When Ti2WPdSi4 in Pm, #6 is calculated with DFT-PBEsol, the formation energy per atom is -0.45 eV per atom.
We ran DFT (LDA) on CaSnO2 in Pmma, #51 and found that its effective mass of electrons is 0.22 m₀.
When rock-salt CaS in Fm-3m, #225 (at a pressure of 3 GPa) is calculated with PBE+D3(BJ), the volume is 21.4 Å3/atom. In experiments on CaS (Fm-3m) at ambient pressure, the volume is 23.03 Å³/atom (diffraction).
When InTeI in P21/c is calculated with PBE+D3(BJ), the formation energy per atom is -0.53 eV per atom.
We ran PBE0 on Al8Te2Se3S3 in P3m1, #156 and found that its theoretical VBM–CBM gap is 1.74 eV.
We ran DFT-r2SCAN on NbWSe4 in P-6m2, #187 (+3.6% biaxial strain parallel to (0001)) and found that its average DOS within approximately ±0.2 eV of the Fermi level is 0.478 states/eV per atom.
When SnGe3Se4 in Pm is calculated with DFT-PBEsol, the volume is 23.1 Å3/atom.
We ran DFT-PBE on a 2D sheet of BiSb3Se2Te4 (in-plane uniaxial ε = +1.6%, ⊥ shortest lattice translation) and found that its conduction band minimum below the vacuum level is 4.41 eV.
When TiMoCoAl in Pmmm, #47 (-1.5% biaxial strain parallel to (010)) is calculated with EAM (force field) (remark: doubtful: it relaxed to a cell whose proportions differ from the given one's by over 8%; without LO-TO splitting), the highest-frequency Γ mode without LO–TO splitting is 326 cm-1.
When La3TiAl2O9 in Cmmm, #65 (-0.8% biaxial strain parallel to (001)) is calculated with SevenNet-0 (machine-learned potential), the volume is 11.4 Å3/atom.
We ran DFT-PBEsol on ordered Hf0.5Zr0.5O2 in Cmmm, #65 (+3% biaxial strain parallel to (001)) and found that its maximum distance from Hf to its first-shell neighbors is 2.134 Å and its strain perpendicular to the (001) plane is -1.724 %.
When CoNiAl2 in P4/mmm, #123 (+3% biaxial strain parallel to (001)) is calculated with DFT-PBEsol, the average DOS within approximately ±0.2 eV of the Fermi level is 0.479 states/eV per atom, the mean Fermi velocity ⟨v_F⟩ is 4.683 10⁵ m/s, the near-E_F spin polarization is 22.08 %, the largest local magnetic moment (spin contribution) is 0.484 μB and the ⟨σ_∥⟩ (tension positive) is 4.496 GPa.
When ordered In0.25Ga0.75Sb in P3m1, #156 is calculated with DFT-PBEsol (remark: without LO-TO splitting), the highest-frequency Γ mode without LO–TO splitting is 212 cm-1.
We ran DFT-PBEsol on MoFeAl6 in C2/m, #12 and found that its shortest bond length from Mo to its first coordination sphere is 2.716 Å and its maximum distance from Mo to its first-shell neighbors is 2.830 Å.
We ran DFT (LDA) on InGaAl2Sb4 in Cm, #8 (remark: without LO-TO splitting) and found that its highest-frequency Γ mode without LO–TO splitting is 319 cm-1.
We ran DFT-r2SCAN on In2GaAlSb4 in R3m, #160 (remark: doubtful: the gap is so narrow that the bands may be crossed or inverted) and found that its theoretical VBM–CBM gap is 0.08 eV.
We ran DFT-PBE on ordered NbAs0.25P0.75 in C2, #5 (sheared by +4.5% between the [001] and [010] axes) (remark: doubtful) and found that its average DOS within approximately ±0.2 eV of the Fermi level is 0.122 states/eV per atom.
We ran SevenNet-0 (machine-learned potential) on AlB4N5 in R3m, #160 and found that its G_H is 184.4 GPa, its isotropic Young's modulus in the Voigt–Reuss–Hill (VRH) scheme is 470.8 GPa, its elastic modulus C11 is 648.7 GPa, its elastic modulus C12 is 229.6 GPa, its elastic modulus C13 is 155.9 GPa and its elastic modulus C33 is 786.1 GPa.
When Ta2MoO8 in Cmmm, #65 is calculated with DFT-PBE, the cell length a is 3.828 Å, the b-axis length is 20.89 Å, the cell parameter along the c axis is 3.873 Å, the density ρ is 6.282 g/cm^3 and the ⟨d_NN⟩ is 1.934 Å.
When Rb2GeS3 in C2/m, #12 (-0.5% biaxial strain parallel to (100)) is calculated with DFT-PBE, the energy relative to the unstrained structure is 0.362 meV per atom and the ⟨σ_∥⟩ (tension positive) is -0.158 GPa.
We ran DFT-r2SCAN on InGa4As2Sb3 in R3m, #160 (remark: doubtful) and found that its average DOS within approximately ±0.2 eV of the Fermi level is 0.017 states/eV per atom.
When orthorhombic MnCoSi is calculated with DFT-PBE, the formation energy per atom is -0.44 eV per atom.
When Li4ZrTiSi2O10 in P4mm, #99 is calculated with RPBE, the effective mass of electrons is 2.04 m₀.
When GeSi2 in Cm, #8 (uniaxially strained by +1.5% along [001], zero transverse strain) is calculated with Tersoff (force field), the energy relative to the unstrained structure is 2.320 meV per atom and the σ (uniaxial, tension positive) is 2.348 GPa.